Calculated properties

[SOGGA] Cr2B (Fddd): average DOS within approximately ±0.4 eV of the Fermi level = 0.818 states/eV per atom
[DFT-PBEsol] trigonal Ta2MoSi2C5 (P3m1, No. 156), 43% unlike-species pairs, P3m1 ordering: average DOS within approximately ±0.4 eV of the Fermi level = 0.433 states/eV per atom
[DFT-PBEsol] monoclinic Fe10CoPd (C2/m, No. 12): average DOS within approximately ±0.4 eV of the Fermi level = 0.854 states/eV per atom, spin polarization around the Fermi energy = -7.22 %, largest local spin magnetic moment μ_spin = 2.714 μ_B
[HISS] orthorhombic Nb6V5Ni (Immm, No. 71): average DOS within approximately ±0.4 eV of the Fermi level = 0.735 states/eV per atom
[DFT-PBEsol] rock-salt ZrN (Fm-3m): average DOS within approximately ±0.4 eV of the Fermi level = 0.316 states/eV per atom, VRH shear modulus G = 164.1 GPa, VRH Young's modulus = 409.4 GPa, Hill-averaged Poisson ratio = 0.247, longitudinal wave speed c_L in a polycrystal = 8.130 km s⁻¹, transverse elastic wave velocity in the polycrystal = 4.710 km s⁻¹ [expt.: shear modulus = 153 GPa (rock salt, average shear modulus), Young's modulus = 340 GPa (sound velocity), Poisson's ratio = 0.26]
[DFT-r2SCAN] MnIr2Zn (R-3m): average DOS within approximately ±0.4 eV of the Fermi level = 0.523 states/eV per atom, largest local spin magnetic moment μ_spin = 3.536 μ_B
[DFT-PBEsol] orthorhombic Ta5CoRu5Pt (Imm2, No. 44), +4.5% shear deformation between [010] and [001]: average DOS within approximately ±0.4 eV of the Fermi level = 0.767 states/eV per atom, energy relative to the unstrained structure = 9.886 meV per atom, tangential stress = 4.833 GPa
[DFT-HSE06] orthorhombic LaY2O4 (Cmcm, No. 63), -1.5% biaxial strain parallel to (001) (remark: doubtful: the average over energy may be far from the value at the Fermi level itself, and can even change the other way): average DOS within approximately ±0.4 eV of the Fermi level = 0.121 states/eV per atom
[DFT (LDA)] cubic NiBr2 (Pa-3, No. 205) (remark: not the ground state; doubtful): average DOS within approximately ±0.4 eV of the Fermi level = 0.849 states/eV per atom, VRH shear modulus G = 29.91 GPa, VRH Young's modulus = 81.27 GPa, elastic stiffness c11 = 136.2 GPa, elastic stiffness c12 = 75.35 GPa, elastic stiffness c44 = 29.59 GPa
[HSE12] orthorhombic BaFePtP2 (F222, No. 22), -3% strain applied along the [110] axis: average DOS within approximately ±0.4 eV of the Fermi level = 0.328 states/eV per atom, largest local spin magnetic moment μ_spin = 3.180 μ_B
[r2SCAN+rVV10] orthorhombic Hf6Co4Si3Ge3 (Amm2, No. 38): average DOS within approximately ±0.4 eV of the Fermi level = 0.679 states/eV per atom
[DFT-r2SCAN] orthorhombic BaPdAgBiSb (Pma2, No. 28): average DOS within approximately ±0.4 eV of the Fermi level = 0.394 states/eV per atom
[HISS] monoclinic TiTa2NbS8 (P2/m, No. 10), +1.8% shear deformation between [100] and [001]: average DOS within approximately ±0.4 eV of the Fermi level = 0.362 states/eV per atom
[DFT-r2SCAN] orthorhombic Lu5TiZn6 (Immm, No. 71): average DOS within approximately ±0.4 eV of the Fermi level = 0.597 states/eV per atom, spin polarization around the Fermi energy = 0.37 %, VRH shear modulus G = 42.23 GPa, VRH Young's modulus = 106.8 GPa, largest local spin magnetic moment μ_spin = 1.295 μ_B, Hill-averaged Poisson ratio = 0.265
[DFT-HSE06] Zr3Ru3Si2Ge (P-62m), P-62m order with 50% unlike pairs: average DOS within approximately ±0.4 eV of the Fermi level = 0.345 states/eV per atom
[DFT-HSE06] cubic Mn4Co8ZnIn3 (Pm-3m, No. 221), +1% biaxial strain parallel to (110): average DOS within approximately ±0.4 eV of the Fermi level = 0.434 states/eV per atom, spin polarization around the Fermi energy = -50.56 %, largest local spin magnetic moment μ_spin = 3.948 μ_B
[DFT-PBEsol] rhombohedral In4SbAs3Sn4S4 (R3m, No. 160): average DOS within approximately ±0.4 eV of the Fermi level = 0.132 states/eV per atom
[DFT-PBEsol] orthorhombic Mn2Au5Si (Pbam, No. 55): average DOS within approximately ±0.4 eV of the Fermi level = 0.522 states/eV per atom, spin polarization around the Fermi energy = -40.03 %, largest local spin magnetic moment μ_spin = 3.916 μ_B
[rSCAN] hexagonal Nb2NiAl3 (P63/mmc, No. 194): average DOS within approximately ±0.4 eV of the Fermi level = 0.463 states/eV per atom
[DFT-PBEsol] CrGa (Pm-3m), -0.8% uniaxial strain along [111]: average DOS within approximately ±0.4 eV of the Fermi level = 0.937 states/eV per atom, largest local spin magnetic moment μ_spin = 2.584 μ_B, energy relative to the unstrained structure = 0.598 meV per atom, axial stress under uniaxial loading (tensile positive) = -1.577 GPa
[DFT (LDA)] tetragonal Ca2Ag8BiSb (P-4m2, No. 115): average DOS within approximately ±0.4 eV of the Fermi level = 0.340 states/eV per atom
[WC] tetragonal Zr4NiGa (P4/mcc, No. 124), at 12 GPa: average DOS within approximately ±0.4 eV of the Fermi level = 1.137 states/eV per atom
[HISS] Mg8Ag6AlGa (I4/mmm): average DOS within approximately ±0.4 eV of the Fermi level = 0.251 states/eV per atom
[DFT-HSE06] monoclinic Mo2As2P (Cm, No. 8): average DOS within approximately ±0.4 eV of the Fermi level = 0.209 states/eV per atom
[SCAN] trigonal NbW3S7Se (P3m1, No. 156), +1.5% biaxial strain parallel to (0001): average DOS within approximately ±0.4 eV of the Fermi level = 0.203 states/eV per atom
[HSE03] monoclinic MoReS2Te2 (Cm, No. 8), +1.2% shear deformation between [001] and [010]: average DOS within approximately ±0.4 eV of the Fermi level = 0.180 states/eV per atom
[revTPSS] orthorhombic TiCo2CuAlGa (Pmm2, No. 25), 0% unlike-species pairs, Pmm2 ordering: average DOS within approximately ±0.4 eV of the Fermi level = 0.587 states/eV per atom
[DFT-PBEsol] rhombohedral Ag3Mn3VTe8 (R-3m, No. 166): average DOS within approximately ±0.4 eV of the Fermi level = 0.543 states/eV per atom, spin polarization around the Fermi energy = 31.45 %, VRH shear modulus G = 18.75 GPa, VRH Young's modulus = 50.32 GPa, elastic stiffness c11 = 77.97 GPa, elastic stiffness c12 = 28.76 GPa
[DFT (LDA)] trigonal Pb5ZnSTe5 (P3m1, No. 156), constrained to the Hg5ZnSTe5 lattice: average DOS within approximately ±0.4 eV of the Fermi level = 0.288 states/eV per atom
[LAK] orthorhombic Au2Cu (Cmmm, No. 65): average DOS within approximately ±0.4 eV of the Fermi level = 0.265 states/eV per atom
[DFT (LDA)] C14 ZrMn2 (P63/mmc, No. 194), nonmagnetic calculation: average DOS within approximately ±0.4 eV of the Fermi level = 1.357 states/eV per atom, energy referenced to the solution from a ferromagnetic initial guess = 4.69 meV per Mn atom
[HSE06+D3(BJ)] orthorhombic Nb2SnVS8 (Pmm2, No. 25) (remark: doubtful: the cells may be in different spin or electronic states, so their differences needn't come from the stated change): average DOS within approximately ±0.4 eV of the Fermi level = 0.130 states/eV per atom, spin polarization around the Fermi energy = -44.46 %